AlHf₂NbO₈ in I-4m2, (001) biaxial strain, ε = -0.8% | HSE06 | calculated VBM–CBM gap: 4.12 eV
rhombohedral Bi₂Se₃, [1-100] axis strained uniaxially by +1.5% | LDA | calculated direct gap E_g,dir: 0.246 eV [measured: unstrained Bi2Se3 (quintuple-layer structure, R-3m): band gap 0.3 eV (ARPES)]
C14H4Se12 in P-1 | HSEsol+SOC | calculated VBM–CBM gap: 1.61 eV
MgLa₂CrO₆ in R-3, (0001) biaxial strain, ε = +0.8% | r2SCAN | power reflection coefficient at 589 nm: 15.20 % | refractive index n (λ = 589 nm): 2.245 | 589 nm extinction coefficient: 0.243 | refractive index n (λ = 193 nm): 2.290 | 193 nm extinction coefficient: 1.191
W₂Mo₂P₅As₃ in Cm | r2SCAN | DOS within ~0.4 eV of E_F: 0.193 states/eV per atom
Co₂B in I4/mcm | HSE06 (remark: doubtful) | mean atomic volume: 8.7 Å^3/atom [measured: volume 8.85 Å³/atom (diffraction)]
Mg3MnO4 in Cmmm, on the lattice of Mg3CuO4 | HSE06 | calculated VBM–CBM gap: 3.56 eV
P in R-3m, -1.2% uniaxial strain along [0001] | rVV10 | strain-induced change in total energy: 0.363 meV per atom | σ (uniaxial, tension positive): -0.347 GPa